Computed values

According to HSE06, Ag2HgSnTe2S2 in C2, no. 5 has a computed minimum direct energy gap of 0.83 eV and a computed band gap including spin-orbit coupling of 0.71 eV. According to r²SCAN, Tl2Ti4O9 in C2/m, no. 12 has a net magnetic moment μ of 0.00 μB per atom. At the r²SCAN level, MnTaO4 in I4_1md, no. 109 shows a ρ of 7.45 g/cm3, an energy above the convex hull of competing phases of 7 meV/atom and an energy of cohesion of 6.43 eV/atom. At the the Bethe-Salpeter equation (on r²SCAN's bands) level, SrLu2O4 in Cmcm, no. 63 (gap: HSE06) shows a BSE binding energy of the lowest singlet exciton of 0.587 eV, an energy spacing from the lowest singlet exciton (S1) to the first nondark one of 125 meV and an energy of the lowest singlet exciton relative to the lowest triplet of 27.4 meV. At the r²SCAN level, Y3AsTe2 in I4/mmm, no. 139 shows a net magnetic moment μ of 0.00 μB per atom. At the r²SCAN level, Ba4PtTi3O12 in R-3m, no. 166 shows a formation energy of -2.99 eV/atom. According to PBEsol ΔSCF, scaled to measurement, Gd3NCl6 in P-1, no. 2 has an estimated lowest 4f→5d absorption energy of Ce³⁺ of 3.18 eV. At the r²SCAN level, CaPdSn in Pnma, no. 62 shows a ρ of 6.48 g/cm3, an energy above the convex hull of competing phases of -42 meV/atom, an energy of cohesion of 3.99 eV/atom and a DOS at the Fermi level of 0.37 per eV per atom. According to HSE06, BiPd2Te2 in P63/mmc has a computed bandgap energy of 0.00 eV. According to r²SCAN+rVV10, the CuSi2P3(11-1) surface in Cc, no. 9 (remark: may be polar) has a surface energy per unit area of 1.19 J/m2. At the r²SCAN level, LaPdSn in P6_3/mmc, no. 194 shows a ρ of 7.79 g/cm3, an energy above the convex hull of competing phases of 67 meV/atom, an energy of cohesion of 4.68 eV/atom and a DOS at the Fermi level of 0.83 per eV per atom. According to PBEsol, AcMgGa2 in Pnma, no. 62 has a formation energy of -0.50 eV/atom. At the r²SCAN+rVV10 level, TlPm4Te3 in Cmmm, no. 65 shows a rigidity modulus of 32 GPa and a modulus of elasticity in tension of 81 GPa. According to HSE06, ordered Mg0.75Zn0.25O in Pm-3m, no. 221 has an average volume per atom of 9.4 Å³/atom. At the r²SCAN level, the ScZr2Sn(010) surface in Cmcm, no. 63 shows a vacuum work function of 3.52 eV. At the r²SCAN level, the (001) surface of Zr3TlO in Cmcm shows a surface energy per unit area of 1.56 J/m2.